Formula	Symmetry	System	Method	Remark	Result	experiment
BaCaCuAg	Amm2	in the BaCaAuAg lattice	DFT-PBEsol	-	room-temperature resistivity 25.6 micro-ohm cm	-
RbCaSbCl₆	P312	-	DFT-r2SCAN	-	formation energy per atom -1.88 eV atom⁻¹	-
CaV₂O₄	Fd3̄m	-	DFT-PBEsol	-	volume 11.7 Å³/atom	CaV2O4 (Pnma): volume = 10.54 Å³/atom (diffraction)
MgCdPb₄S₂Se₄	Cm	-	DFT-PBEsol	-	calculated band gap 0.86 eV	-
Ca₂Ag₃Au	R3̄m	-	DFT-r2SCAN	-	electronic DOS in a window of about ±0.2 eV centered on the Fermi energy 0.556 states/eV per atom	-
Ag2CuSbS4	I-42m	-	DFT-HSE06	-	calculated band gap 0.95 eV	-
MgGaAsO	Pca2₁	-	DFT-HSE06	-	calculated band gap 1.72 eV	-
HgBeZn2S2Se2	P2	+1.5% shear strain between [001] and [010]	DFT-r2SCAN	-	softest optical mode frequency at q = 0 (negative if unstable) 47.52 cm^-1	-
KCuS	P-6m2	-	DFT-PBEsol	-	formation energy per atom -0.72 eV atom⁻¹	-
WTi2VC4	R3m	-	DFT-PBEsol	-	softest optical mode frequency at q = 0 (negative if unstable) 106.2 cm^-1	-
CsNaTe	P4/nmm	-	DFT-HSE06	-	unit-cell parameter a 5.326 Å; c-axis length 8.610 Å; ρ 3.854 g/cm^3; mean NN distance 3.427 Å; average distance d_avg from Te to the 4 nearest atoms 3.172 Å	-
rutile GeO₂	-	-	PET-OMat-S+D3(BJ) (machine-learned potential)	without LO-TO splitting	highest Γ-point phonon frequency 801 cm^-1	highest zone-centre phonon = 870 cm⁻¹ (rutile, single crystal, nonpolarized backscattering Raman)
ordered SrSe₂.₅S₀.₅	P1	-	DFT-PBEsol	-	polycrystalline longitudinal sound velocity 3.282 km s⁻¹; polycrystalline shear wave velocity 1.657 km s⁻¹; elastic-constant Debye temperature T_D 184.4 K	-
Cs₂LiMoF₆	Fm3̄m	-	DFT-PBEsol	-	largest atomic spin magnetic moment 1.909 Bohr magnetons	-
CsKS	P42/mmc	-	DFT (LDA)	-	volume 36.4 Å³/atom	-
MgBeSn2P4	I-4	-	DFT-PBEsol	doubtful	relative permittivity ε_r (electronic contribution, averaged over directions) 10.75; mean long-wavelength refractive index 3.279	-
Ta₄W	R3̄m	-	EAM (force field)	-	softest optical mode frequency at q = 0 (negative if unstable) 113.2 cm^-1	-
MoNi₆Zn	P4/mmm	-	MACE-MPA-0 (machine-learned potential)	without LO-TO splitting	highest Γ-point phonon frequency 245 cm^-1	-
ZrTiPt₂Si₂	P4̄m2	-	Hartree-Fock	-	volume 18.4 Å³/atom	-
CsMg₄P₂As	P4/mmm	-	DFT-PBEsol	-	volume 25.3 Å³/atom	-
ScZrN	P6̄m2	-	DFT-PBEsol	-	formation energy per atom -1.36 eV atom⁻¹	-
Ga₃Al₂P₃Sb₂	R3m	in the Ga₃Al₂P₃As₂ lattice	HSEsol	-	calculated band gap 0.55 eV	-
GeSi₈C	R3m	(101̄0)-plane biaxial strain: +1%	DFT-r2SCAN	without LO-TO splitting	highest Γ-point phonon frequency 725 cm^-1	-
Al₄NiZn₃	P4/mmm	-	BEEF-vdW	-	electronic DOS in a window of about ±0.2 eV centered on the Fermi energy 0.382 states/eV per atom	-
CsRbTe	F4̄3m	-	DFT-PBEsol	-	volume 53.7 Å³/atom	-
Zr2W3Al	R-3m	-	DFT-HSE06	doubtful: it includes the strain energy of another functional's geometry	formation energy per atom -0.14 eV atom⁻¹	-
ScIrGa₂	Cmcm	P = 1.5 GPa	DFT-r2SCAN	without LO-TO splitting	highest Γ-point phonon frequency 237 cm^-1	-
Pb3HgSe3Te	R3m	-	DFT-HSE06	without LO-TO splitting	highest Γ-point phonon frequency 143 cm^-1	-
NbNi4Ga	C2/m	+1% biaxial strain in the (010) plane	r2SCAN-L	-	electronic DOS in a window of about ±0.2 eV centered on the Fermi energy 0.727 states/eV per atom	-
Ti₃CuN	P6₃/mmc	-	MS2	-	electronic DOS in a window of about ±0.2 eV centered on the Fermi energy 0.693 states/eV per atom	-
L1₂-ordered Pt₃Ag	-	+1% [110] uniaxial strain	DFT-r2SCAN	-	average Fermi velocity 4.352 10⁵ m/s; energy difference ΔE with respect to the unstrained lattice 0.834 meV atom⁻¹; uniaxial stress (tension positive) 1.599 GPa	-
CuTlSSe	I2₁2₁2₁	-	r2SCAN+D4	-	formation energy per atom -0.33 eV atom⁻¹	-